{"formula": "BiSbOS2", "sg": "P4/nmm", "case": "(001)-plane biaxial strain: +3%", "xc": "HSE06+D3(BJ)", "calculated band gap [eV]": 0.68}
{"formula": "zinc blende CdTe", "case": "under uniaxial strain of +0.5% in the [111] direction", "experiment": "unstrained CdTe (F-43m): band gap = 1.45 eV (298 K)", "xc": "DFT (LDA)", "calculated band gap [eV]": 0.39}
{"formula": "BeZnS2", "sg": "Pmn2_1", "xc": "DFT-HSE06", "calculated band gap [eV]": 3.91}
{"formula": "Sc2MoAl3", "sg": "R-3m", "xc": "DFT-HSE06", "calculated band gap [eV]": 0.00}
{"formula": "BSiPN4", "sg": "R3", "case": "+4.5% biaxial strain parallel to (10-10), zero out-of-plane strain", "xc": "optPBE-vdW", "calculated band gap [eV]": 3.81}
{"formula": "Co4Ni3Pt3Cu2", "sg": "I4/mmm", "xc": "DFT-HSE06", "calculated band gap [eV]": 0.00}
{"formula": "NbGe2", "sg": "I4/mmm", "experiment": "NbGe2 (P6222): band gap = 0 eV (a metal, no gap)", "xc": "DFT-PBEsol", "calculated band gap [eV]": 0.00}
{"formula": "Ra2YBiO6", "sg": "C2/m", "xc": "BEEF-vdW", "calculated band gap [eV]": 1.70}
{"formula": "CaLa2SnC", "sg": "P4/mmm", "xc": "DFT (LDA)", "calculated band gap [eV]": 0.00}
{"formula": "Sr2AgSn", "sg": "C2", "xc": "optB88-vdW", "calculated band gap [eV]": 0.00}
{"formula": "CO2", "sg": "R-3c", "case": "at p = 2 GPa", "xc": "HISS", "calculated band gap [eV]": 9.70}
{"formula": "Rb2Pb2S3", "sg": "C2/m", "xc": "DFT-HSE06", "calculated band gap [eV]": 1.91}
{"formula": "BaFe2SbAs", "sg": "I4mm", "case": "with the lattice vectors of BaMn2SbAs", "xc": "PBEsol+SOC", "calculated band gap [eV]": 0.00}
{"formula": "YGa3N4", "sg": "I-42m", "case": "on the lattice of InGa3N4", "xc": "DFT (LDA)", "calculated band gap [eV]": 1.90}
{"formula": "YIn2AlN4", "sg": "I-4", "case": "with the lattice vectors of ScIn2AlN4", "xc": "DFT-HSE06", "calculated band gap [eV]": 2.47}
{"formula": "SbInSe2", "sg": "R3m", "case": "with the lattice vectors of AlInSe2", "xc": "DFT-HSE06", "calculated band gap [eV]": 0.00}
{"formula": "LiLuS2", "sg": "I4_1/amd", "xc": "B1WC", "calculated band gap [eV]": 2.94}
{"formula": "Mo2PtRh", "sg": "Cmmm", "xc": "MS-PBEl", "calculated band gap [eV]": 0.00}
{"formula": "Hf3VP4", "sg": "P3m1", "xc": "DFT-HSE06", "calculated band gap [eV]": 0.00}
{"formula": "KF", "sg": "Fm-3m", "experiment": "band gap = 10.8 eV (rock salt, mostly low-temperature values)", "xc": "GLLB-SC", "calculated band gap [eV]": 12.40}
{"formula": "Sr2Au3Sn", "sg": "R-3m", "xc": "r2SCAN+D3(BJ)-ATM+SOC", "calculated band gap [eV]": 0.00}
{"formula": "PtAuBi3", "sg": "P2_1/m", "case": "with the lattice vectors of NiAuBi3", "xc": "HISS", "calculated band gap [eV]": 0.00}
{"formula": "tetragonal SnTiO3", "experiment": "SnTiO3 (R-3): band gap = 1.82 eV (powder, diffuse reflectance)", "xc": "DFT-PBEsol", "calculated band gap [eV]": 0.88}
{"formula": "KAgO2", "sg": "Cmcm", "xc": "r2SCAN+D4", "calculated band gap [eV]": 1.35}
{"formula": "Li3Te", "sg": "Pm-3m", "case": "on the lattice of Ag3Te", "xc": "DFT-HSE06", "calculated band gap [eV]": 0.00}
{"formula": "CdHgSeTe", "sg": "R3m", "case": "+2% biaxial strain in the (0001) plane", "xc": "DFT-r2SCAN", "calculated band gap [eV]": 0.00}
{"formula": "L10 NiFe", "sg": "P4/mmm", "xc": "DFT-HSE06", "remark": "doubtful: it relaxed to a cell whose proportions differ from the given one's by over 8%", "calculated band gap [eV]": 0.00}
{"formula": "TiRhIrIn", "sg": "F-43m", "xc": "r2SCAN+rVV10", "calculated band gap [eV]": 0.00}
{"formula": "ordered Sc0.5Al0.5N", "sg": "P3m1", "case": "(11-20)-plane biaxial strain: -1%", "xc": "RS-DDH", "calculated band gap [eV]": 4.61}
{"formula": "SiO2", "sg": "R32", "case": "at p = 5 GPa", "experiment": "SiO2 (phase not stated) at ambient pressure: band gap = 9.0 eV (indirect)", "xc": "DFT-HSE06", "calculated band gap [eV]": 7.52}
{"formula": "TaVN", "sg": "P-3m1", "case": "with the lattice vectors of TaNbN", "xc": "DFT-PBEsol", "calculated band gap [eV]": 0.00}
{"formula": "LiAlSn2O6", "sg": "R3", "xc": "DFT-PBEsol", "calculated band gap [eV]": 2.50}